formula; symmetry; system; functional; remark; result; lab value
Cu4In; P-6m2; -; PET-OMat-S (machine-learned potential); -; volume 14.4 Å³ per atom; -
CoNi2RhAl4; P4/mmm; -; LDA; doubtful: it includes the strain energy of another functional's geometry; energy relative to the Pmmm order 4.228 meV/atom; -
Li2PbIn; Pmmm; ordered, space group P4/mmm, 33% unlike pairs; PET-MAD-S 1.6 (machine-learned potential); doubtful: it relaxed to a cell whose proportions differ from the given one's by over 8%; energy relative to the P4/mmm order with 67% unlike pairs 1.063 meV/atom; -
lanthanum lutetium oxide; P3m1; ε = +1.6% along [0001], all other strain components zero; PBE; without LO-TO splitting; highest zone-center phonon frequency 505 cm⁻¹; -
Fe5PtNi4; P4/mmm; -; r2SCAN; -; net magnetic moment 1.75 μB per atom; -
cubic perovskite PbSnO3; Pm-3m; +2% uniaxial strain along [001]; HSE06@PBE; -; theoretical smallest direct gap 4.025 eV; unstrained PbSnO3 (Fd-3m): band gap 2.8 eV (powder, UV-vis diffuse reflectance)
ZrMoCS; P-6m2; +1% biaxial strain parallel to (0001), zero out-of-plane strain; PBEsol; -; "mean distance to the nearest neighbour 2.335 Å; shortest distance from C to its first shell of neighbours 2.155 Å; longest distance from C to its first shell of neighbours 2.316 Å"; -
Tl2ClI; -; 2D form, strained +1.5% along both in-plane axes; rSCAN; doubtful; ionization potential 5.33 eV; -
MgCd3S4; R3m; uniaxial strain ∥ [0001]: +1.6%; PBEsol; -; volume 24.4 Å³ per atom; -
Sr3Ru2O7; I4/mmm; -; r2SCAN; doubtful: it includes the strain energy of another functional's geometry; formation energy -2.26 eV per atom; -
Cd2Be3S4Te; R3m; -; PET-OMat-S (machine-learned potential); -; "shear modulus (Hill average) 25.22 GPa; Young's modulus (Hill average) 66.28 GPa; elastic constant C11 79.00 GPa; elastic constant C12 37.16 GPa; elastic constant C13 44.77 GPa; elastic constant C33 150.2 GPa"; -
lead dichloride; P3m1; -; r2SCAN+rVV10; -; "elastic constant C33 15.36 GPa; elastic constant C44 9.65 GPa; Poisson's ratio (Hill average) 0.324"; PbCl2 (orthorhombic, Pnma): Poisson's ratio 0.342 (single crystal, 298 K, isotropic Hill average from single-crystal elastic constants, Brillouin scattering)
Ge3Si3N8; R3; -3.6% biaxial strain parallel to (0001), zero out-of-plane strain; HSE06@PBE; -; theoretical band gap 5.03 eV; -
ScInN2; R-3m; -; WC; -; mean electron effective mass 0.66 electron masses; -
Al4As3Sb; Amm2; -; PBEsol; without LO-TO splitting; highest zone-center phonon frequency 371 cm⁻¹; -
MoWGe2; P21; -; PBEsol; -; density of states within about 0.2 eV of the Fermi level 0.665 states/eV per atom; -